Calculated properties

We ran DFT (r2SCAN) on Nb1 Re2 Ta2 W4(1 1 2) surface (space group I4/mmm, #139) and found that its work function is 4.51 eV.
We ran DFT (r2SCAN) on Mo2 Tc2 Ti3(01-15) surface (space group R-3m, #166) and found that its work function is 3.60 eV.
We ran DFT (r2SCAN) on C3 Si1 V4(10-12) surface (space group P63/mmc, #194) and found that its work function is 3.89 eV.
When the (100) surface of ThWCoSi2 (space group Cccm) is calculated with DFT (r2SCAN), the work function is 2.72 eV.
When Co3 Ni1(20-21) surface (space group P63/mmc, #194) is calculated with DFT (r2SCAN), the work function is 4.77 eV.
We ran DFT (r2SCAN) on Co1 Ga6 Sr1(2 1 0) surface (space group P4/mmm, #123) (spin polarization neglected) and found that its work function is 3.72 eV.
We ran DFT (r2SCAN) on a (1 1 0) slab of molybdenum hemicarbide (Mo2C) (space group Pbcn, #60) and found that its work function is 3.80 eV. As measured, Mo2C (phase not stated) has a work function of 4.74 eV.
We ran DFT (r2SCAN) on body-centered cubic gold(2 1 1) surface and found that its work function is 5.03 eV. As measured, Au (phase not stated) has a work function of 5.1 eV (measured in UHV).
We ran DFT (r2SCAN) on the (0001) surface of Ta3Au2C2 (space group R-3m) and found that its work function is 4.36 eV.
We ran DFT (r2SCAN) on the (102) surface of Y2ZnAl3 (space group Fmmm) and found that its work function is 3.84 eV.
We ran DFT (r2SCAN) on the (21-30) surface of WSe (space group P63/m) and found that its work function is 5.44 eV.
We ran DFT (r2SCAN) on orthorhombic iridium monosilicide(0 1 0) surface and found that its work function is 4.93 eV. Experiment gives IrSi (Pnma) a work function of 5.08 eV (photoemission in UHV).
We ran DFT-PBEsol on Nd2 Ni1 Sn1(1 0 1) surface (space group Cmcm, #63) (spin polarization neglected) and found that its work function is 3.58 eV.
When Ga2 Zr1(1 1 0) surface (space group Cmmm, #65) is calculated with DFT (r2SCAN), the work function is 4.53 eV.
When Mg2 N5 Zr3(0 1 0) surface (space group C2/m, #12) is calculated with DFT (r2SCAN), the work function is 2.34 eV.
We ran DFT (r2SCAN) on Re1 Si4 V1(1 0 0) surface (space group Cmmm, #65) and found that its work function is 4.27 eV.